| formula | symmetry | system | functional | K_0 [GPa] | observed |
|---|---|---|---|---|---|
| trigonal tantalum niobium carbide TaNb₂C₃ | P3̄m1 | - | r2SCAN | 320 | - |
| trigonal AuCuAl₂ intermetallic | P3m1 | - | PBEsol | 118 | - |
| zincblende ZnS | F4̄3m | -1.2% (001) biaxial strain | PBEsol | 83 | unstrained ZnS (zincblende, F-43m): bulk modulus = 77.6 GPa |
| cubic VW intermetallic | Pm3̄m | - | LDA | 279 | - |
| Tl2Bi2TeSe3 | Cm | - | PET-OMAD-S (machine-learned potential) | 35 | - |
| 3C-SiC | F4̄3m | at 2 GPa | PBEsol | 230 | SiC (β (cubic), F-43m) at ambient pressure: bulk modulus = 224 GPa |
| cubic NbCu₂Al intermetallic | Fm3̄m | - | LDA | 179 | - |
| rocksalt TlCl | - | - | PET-OMAD-S (machine-learned potential) | 23 | TlCl (Pm-3m): bulk modulus = 23.5 GPa |
| SiGeO4 | I41md | - | PBEsol | 259 | - |
| zincblende CdTe | F4̄3m | -0.5% (001) biaxial strain | PBEsol | 42 | unstrained CdTe (F-43m): bulk modulus = 42.1 GPa |
| cubic MgLiBi intermetallic | F4̄3m | - | PBEsol | 37 | - |
| tetragonal yttrium nickel silicide YNi₂Si₂ | I4/mmm | - | PET-OMAD-S (machine-learned potential) | 138 | - |
| ε-TiH₂ | - | - | PBEsol | 151 | bulk modulus = 142 GPa (powder, synchrotron X-ray diffraction to 90 GPa) |
| InGaN2 | P3m1 | +1.2% biaxial strain in the (0001) plane | PBEsol | 145 | - |
| cubic calcium lead sulfide CaPb₃S₄ | Pm3̄m | - | PBEsol | 61 | - |
| tetragonal zirconium titanium tantalum nitride ZrTi₂TaN₄ | P4mm | - | r2SCAN | 288 | - |